First-principles data

* Ag5CuSn2 (P21/m), +1.2% uniaxial strain along [001]: DFT (PBE) density of states N(E) averaged over approximately E_F ± 0.4 eV 0.255 states/eV per atom
* Mn6InGaC2 (Fm-3m), no spin: r2SCAN meta-GGA atomic volume 11.1 Å^3/atom
* rock-salt SnTe (No. 225), +2.4% strain applied along the [110] axis: vdW-DF-cx E_strained − E_unstrained 2.213 meV/atom, uniaxial stress (tension positive) 1.016 GPa
* WC-type ZrS (No. 187): DFT-LDA Voigt–Reuss–Hill shear modulus 98.80 GPa, Hill-averaged Young's modulus 246.5 GPa, elastic stiffness constant C11 242.7 GPa, elastic stiffness constant C12 102.1 GPa, elastic stiffness constant C13 118.6 GPa, elastic stiffness constant C33 315.8 GPa
* tetragonal TaAs (No. 109), -0.5% (001) biaxial strain: MACE-MPA-0 (machine-learned potential) E_strained − E_unstrained 1.170 meV/atom, mean biaxial stress (tension positive) -2.144 GPa
* orthorhombic ordered NiSi0.25Ge0.75 (No. 31), +1% strain applied along the [001] axis: DFT-LDA maximum distance from Ni to its first-shell neighbors 2.799 Å, ⟨ε_⊥⟩ -0.319 %
* Zn5S2Se2Te (I-4m2): DFT (PBEsol) Voigt–Reuss–Hill shear modulus 29.02 GPa, Hill-averaged Young's modulus 75.99 GPa, elastic stiffness constant C11 114.7 GPa, elastic stiffness constant C12 32.35 GPa, elastic stiffness constant C13 54.04 GPa
* Hg2STe (R-3m): DFT (PBEsol) calculated band gap 0.00 eV
* cubic MoCo2 (No. 227), +1.2% (001) biaxial strain: EAM (force field) atomic volume 13.2 Å^3/atom
* GeO2 (Pa-3), at 12 GPa: DFT (PBEsol) atomic volume 8.4 Å^3/atom; vs experiment: GeO2 (P42/mnm) at ambient pressure: volume = 9.23 Å³/atom (diffraction)
* monoclinic PbMgS2 (No. 8): rev-vdW-DF2 calculated band gap 0.92 eV
* La4Zr3O12 (R-3), +4.5% shear strain between [11-20] and [0001]: DFT (PBEsol) electron effective mass m* 1.64 m_e